First-principles data

crystal & space group & system & method & remark & result & expt. \\
\hline
elpasolite caesium silver indium chloride & - & - & mBJ & doubtful & hole effective mass (harmonic mean over directions) 0.937 m0 & - \\
double perovskite Cs$_{2}$CuInBr$_{6}$ & - & - & HSE06+D3(BJ) & - & calculated band-gap energy 0.39 eV & - \\
Cr$_{3}$Ge & Pm-3n & -1% [110] uniaxial strain & r²SCAN & - & cell volume per atom 11.7 A^3/atom & - \\
Y$_{3}$In$_{2}$BN$_{6}$ & P4mm & - & BLYP & doubtful & electronic DOS in a window of about ±0.4 eV centered on the Fermi energy 0.163 states/eV per atom & - \\
ZrV$_{4}$N$_{5}$ & R-3m & - & r²SCAN & - & calculated band-gap energy 0.00 eV & - \\
InGa$_{2}$N$_{3}$ & Cm & +3% (001) biaxial strain & PBEsol & - & longest center-to-vertex distance in the N coordination polyhedron 2.170 Å; relative change in the (001) interplanar spacing -1.753 % & - \\
Ba2RuTaO6 & P4/mmm & - & PBE & - & electronic DOS in a window of about ±0.2 eV centered on the Fermi energy 0.290 states/eV per atom; spin polarization near E$_{F}$ -37.65 %; largest on-site spin moment 0.766 μB & - \\
PbSnS$_{2}$ & Imma & - & MACE-MPA-0 (machine-learned potential) & - & E − E(R-3m ordering) 0.577 meV per atom & - \\
zinc metasilicate & Ibam & -0.75% [100] uniaxial strain & PBEsol & - & effective mass of electrons 0.46 m0 & - \\
TeO3 & R-3c & - & PBE & - & cell volume per atom 12.7 A^3/atom & volume 11.27 Å³/atom (diffraction) \\
sodium iodide & Fm-3m & +2.4% (001) biaxial strain & PBEsol & without LO-TO splitting & maximum zone-center phonon frequency (no LO-TO splitting) 132 cm^-1 & NaI (Fm-3m): highest zone-centre phonon 115 cm⁻¹ (film, far-infrared transmission) \\
GaAlAs$_{2}$ & P3m1 & - & r²SCAN & doubtful: it includes the strain energy of another functional's geometry & relative energy vs. the Cm polymorph 0.13 meV per atom & - \\
CrMnV$_{2}$O$_{8}$ & C2/m & -0.5% (001) biaxial strain & PBE & - & largest on-site spin moment 3.630 μB; energy difference ΔE with respect to the unstrained lattice 0.387 meV per atom; average in-plane normal stress (+ tensile, − compressive) -1.060 GPa & - \\
Co$_{4}$GeSi$_{3}$ & R3 & - & LDA & - & lattice parameter a 6.216 Å; unit-cell edge length c 7.659 Å; crystal density 7.631 g cm⁻³; mean nearest-neighbour (NN) spacing 2.298 Å; smallest first-neighbour distance of cobalt 2.288 Å; longest center-to-vertex distance in the Co coordination polyhedron 2.740 Å & - \\
SiCO4 & P2 & +1.5% biaxial strain in the (001) plane & PBEsol & - & energy difference ΔE with respect to the unstrained lattice 2.693 meV per atom; average in-plane normal stress (+ tensile, − compressive) 2.929 GPa & - \\
beta-indium(II) selenide & - & - & LDA & - & calculated band-gap energy 0.31 eV & band gap 1.34 eV (as the energy of the lowest free exciton, at 17 K, by optical absorption, on a single crystal) \\